Computed values

Crystal & Space group & Case & Functional & Remark & Result & experiment \\
\hline
aluminum indium oxide AlInO₃ & #148 & - & DFT (PBEsol) & - & hole mass (harmonic mean over directions) 2.026 m_e; shear modulus (Hill average) 91.16 GPa; Young's modulus (Hill average) 237.2 GPa; elastic constant C11 352.4 GPa; elastic constant C12 152.4 GPa & - \\
IrSn2 & Fm-3m & at 3 GPa & PET-OMat-S (machine-learned potential) & - & lowest optical phonon at the zone centre (negative if imaginary) 144.1 cm⁻¹ & - \\
LuAlO3 & R3c & - & DFT (PBE) & - & lowest optical phonon at the zone centre (negative if imaginary) 116.9 cm⁻¹ & - \\
ordered Mg₀.₅Cd₀.₅S & #166 & +1.5% biaxial strain in the (0001) plane, other dimensions held & DFT (PBE) & - & mean electron effective mass 0.28 electron masses & - \\
ordered GaTe₀.₅Se₀.₅ & - & two-dimensional structure, +3% biaxial strain in its plane & revPBE & - & energy relative to the unstrained cell 14.06 meV/atom; mean in-plane stress, positive in tension 1.838 N/m & - \\
hafnium titanium oxide Hf₂TiO₆ & #164 & - & PBE0 & - & calculated band gap 4.22 eV & - \\
barium tin oxide BaSn₃O₄ & - & two-dimensional structure, on the lattice of PbSn3O4 & DFT (PBE) & doubtful & ionization potential 3.01 eV & - \\
fluorite-type cobalt disilicide & #225 & - & DFT (PBEsol) & - & density 5.059 g/cm³; mean distance to the nearest neighbour 2.306 Å; lattice constant a 5.327 Å; shortest distance from Co to another atom 2.306 Å & density 4.95 g/cm³ (cubic), a = 5.36 Å (fluorite, 298 K) \\
cubic perovskite barium zirconate & - & started as Amm2 & WC & doubtful: it includes the strain energy of another functional's geometry & energy relative to the Pm-3m structure 0.82 meV/atom & - \\
normal spinel magnesium orthostannate & - & - & PBEsol+D3(BJ) & - & static dielectric constant 9.6 & Mg2SnO4 (alloy, Fd-3m): static permittivity 7.6 (microwave cavity) \\
Al3 As2 Sb1 & #119 & - & DFT (PBEsol) & - & volume 24.9 Å³ per atom & - \\
Cd3Fe3VO8 & C2/m & - & PBE+U & - & largest spin moment on one atom 3.740 μB & - \\
cesium rubidium bismuth fluoride CsRbBi₂F₈ & #10 & - & DFT (PBEsol) & - & formation energy -2.56 eV per atom & - \\
S1 Se1 Sn1 & - & two-dimensional structure, +1.2% uniaxial strain along a shortest lattice vector & PBEsol+SOC & doubtful & ionization potential 6.31 eV & - \\
Ag3Pt & Pm-3m & - & DFT (PBEsol) & - & density 13.38 g/cm³; mean distance to the nearest neighbour 2.834 Å; lattice constant a 4.007 Å; mean distance from the Ag site to its 12 nearest neighbours 2.834 Å & - \\
intermetallic LaNiGa₂ & #65 & - & LAK & - & density of states within about 0.2 eV of the Fermi level 0.626 states/eV per atom & - \\
intermetallic Ag₂CuSn & #156 & - & r²SCAN+rVV10 & doubtful & density of states within about 0.2 eV of the Fermi level 0.304 states/eV per atom & - \\
intermetallic AgCoSn & #139 & - & DFT (PBEsol) & - & density 9.696 g/cm³; mean distance to the nearest neighbour 2.600 Å; lattice constant a 3.733 Å; lattice constant c 14.04 Å; mean distance from the Co site to its 9 nearest neighbours 2.684 Å & - \\
Cd2TiGeO6 & R3 & - & MACE-MPA-0 (machine-learned potential) & without LO-TO splitting & highest zone-center phonon frequency 652 cm⁻¹ & - \\
D022 NbPd3 & I4/mmm & -2.4% biaxial strain in the (100) plane & DFT (PBEsol) & - & volume 14.7 Å³ per atom & unstrained NbPd3 (I4/mmm): volume 14.90 Å³/atom (diffraction) \\
scandium gallium nitride Sc₂GaN₃ & #71 & - & DFT (r2SCAN) & - & calculated band gap 1.29 eV & - \\
magnesium zinc oxide Mg₂ZnO₃ & #139 & +3% shear strain between [001] and [110] & MACE-MPA-0 (machine-learned potential) & - & energy relative to the unstrained cell 3.149 meV/atom; shear stress 3.416 GPa & - \\
scandium aluminum oxide ScAl₃O₆ & #8 & - & DFT (PBE) & - & mean distance from the Sc site to its 4 nearest neighbours 2.003 Å & - \\
As1 Nb4 P2 Sb1 & #7 & - & DFT (PBEsol) & - & formation energy -0.72 eV per atom & - \\